Simulation summary

| crystal | space group | system | method | remark | result | experimental value |
|---|---|---|---|---|---|---|
| ZrHfO<sub>4</sub> | I4<sub>1</sub>/a, No. 88 | - | r2SCAN meta-GGA | - | formation energy per atom -3.73 eV per atom | - |
| Ni<sub>13</sub>Ca<sub>3</sub>Sr | R3m, No. 160 | - | r2SCAN meta-GGA | - | formation energy per atom -0.02 eV per atom | - |
| AgZn2InTe4 | I-42m | - | r²SCAN+rVV10 | - | magnetic moment 0.00 Bohr magnetons per atom | - |
| PrPdGa2 | Cmcm | (0 2 1) facet | r2SCAN meta-GGA | - | vacuum work function 3.21 eV | - |
| Ta<sub>11</sub>AuLu<sub>4</sub>O<sub>36</sub> | P-1, No. 2 | - | r2SCAN meta-GGA | - | magnetic moment 0.00 Bohr magnetons per atom | - |
| Ge15P8Te4 | Pm-3n | - | r²SCAN+rVV10 | - | formation energy per atom 0.00 eV per atom | - |
| Sn<sub>4</sub>Cu<sub>3</sub>I | R-3m, No. 166 | - | r²SCAN+rVV10 | - | magnetic moment 0.00 Bohr magnetons per atom | - |
| AlZn<sub>2</sub>AsSe<sub>2</sub> | C222, No. 21 | - | G0W0 with spin-orbit coupling | - | calculated E<sub>gap</sub> 2.52 eV | - |
| BiZr<sub>2</sub> | I4/mmm, No. 139 | - | r²SCAN+rVV10 | - | formation energy per atom -0.44 eV per atom | - |
| Li12Zr26N39 | P-3 | interstitial H | r2SCAN meta-GGA | - | H–host binding energy for a single guest atom 1.98 eV; volume change on inserting one H atom 0.8 Å3; change in total magnetization of the cell upon insertion of one H atom 0.00 μ_B | - |
| Ti<sub>3</sub>K<sub>2</sub>O<sub>6</sub> | P2<sub>1</sub>/m, No. 11 | - | r2SCAN meta-GGA | - | average surface energy of the equilibrium crystal shape 0.32 J/m²; Wulff area fraction of the main facet family 64 %; Wulff shape flatness 3.31; elongation of the equilibrium crystal habit 1.56; Wadell sphericity of the Wulff polyhedron 0.64; energy of formation of a 5 nm nanocrystal -2.793 eV per atom | - |
| Ca3Hf5Zr2N10 | R-3m | (0001) surface | r2SCAN meta-GGA | - | vacuum work function 3.19 eV | - |
| Be<sub>12</sub>LaSi | C2/m, No. 12 | - | r2SCAN meta-GGA | - | ρ 3.16 g/cm^3; energy relative to competing phases 28 meV atom⁻¹; cohesive energy per atom 4.00 eV per atom; total density of states (TDOS) at E<sub>F</sub> 0.14 per eV per atom | - |
| SnSe<sub>2</sub>O<sub>8</sub> | P-3, No. 147 | - | G0W0 with spin-orbit coupling | - | calculated E<sub>gap</sub> 5.10 eV | - |
| BeCN<sub>2</sub> | Pna2<sub>1</sub>, No. 33 | - | HSE06 hybrid DFT | - | mean atomic volume 6.1 A^3/atom | - |
| LiCuAl2Se4 | P2221 | (101) surface | band alignment (HSE06, as a correction to r²SCAN+rVV10) | from the mean of two faces 0.9 eV apart | lower of the HER and OER driving forces at pH 7 for the most stable facet (HSE06) 0.63 eV | - |
| MoTaN | P4/nmm, No. 129 | - | rev-vdW-DF2 | - | formation energy per atom -0.88 eV per atom | - |
| Ca3V12O29(BO3) | P1 | - | HSE06 hybrid DFT | - | mean atomic volume 13.7 A^3/atom | - |
| Mo<sub>3</sub>MgSe<sub>4</sub> | P-1, No. 2 | - | HSE06 hybrid DFT | - | calculated smallest direct band-gap energy E<sub>g</sub>,dir 1.99 eV; calculated band gap with SOC 1.94 eV | - |
| Pd<sub>2</sub>IrTa | I4/mmm, No. 139 | - | r2SCAN meta-GGA | - | ρ 16.09 g/cm^3; energy relative to competing phases 140 meV atom⁻¹; cohesive energy per atom 6.25 eV per atom; total density of states (TDOS) at E<sub>F</sub> 0.48 per eV per atom | - |
| CuBaSF | P4/nmm, No. 129 | - | an optimally tuned hybrid with spin-orbit coupling | - | calculated E<sub>gap</sub> 3.33 eV | band gap = 3.2 eV (optical measurement) |
| Ta5C3N3 | P-31m | (0001) surface | r2SCAN meta-GGA | - | specific surface energy 1.73 J/m² | - |
| Y<sub>2</sub>Ca<sub>3</sub>Si<sub>3</sub>O<sub>12</sub> | I4<sub>1</sub>/acd, No. 142 | - | r2SCAN meta-GGA | - | ρ 3.97 g/cm^3; energy relative to competing phases 52 meV atom⁻¹; cohesive energy per atom 6.53 eV per atom | - |
| Ga<sub>2</sub>O<sub>3</sub> | R-3m, No. 166 | - | DD-r²SCANH with spin-orbit coupling | - | calculated E<sub>gap</sub> 3.66 eV | Ga2O3 (beta, monoclinic, C2/m): band gap = 4.6 eV (powder, 300 K, diffuse reflectance) |
| Pd<sub>2</sub>Mg<sub>3</sub>Te | I4/mmm, No. 139 | - | r2SCAN meta-GGA | - | mean atomic volume 21.0 A^3/atom | - |
| ThMn<sub>7</sub>Ag<sub>8</sub>F<sub>48</sub> | P1, No. 1 | - | r²SCAN+U | - | formation energy per atom -2.21 eV per atom | - |
| KLiAgAsSe2S2 | C2 | - | r²SCAN+rVV10 | - | shear elastic modulus 14 GPa; E 36 GPa | - |
| PbMg16Hf15N32 | P-4m2 | - | r2SCAN meta-GGA | - | ρ 8.60 g/cm^3; energy relative to competing phases 42 meV atom⁻¹; cohesive energy per atom 5.91 eV per atom | - |
| Rh5Pd3Sn2 | R-3m | (0001) surface | r2SCAN meta-GGA | - | specific surface energy 1.16 J/m² | - |
| Cs<sub>2</sub>SiTe<sub>3</sub> | C2/m, No. 12 | - | r²SCAN+rVV10 | - | formation energy per atom -0.81 eV per atom | - |
| Al<sub>3</sub>BaLiN<sub>4</sub> | I4<sub>1</sub>/a, No. 88 | - | DD-r²SCANH with spin-orbit coupling | - | excess of the smallest direct bandgap over the fundamental bandgap at the DD-r2SCANH level 0.14 eV | - |
| Sc6Nb3C8 | P1 | - | r2SCAN meta-GGA | - | mean atomic volume 12.9 A^3/atom | - |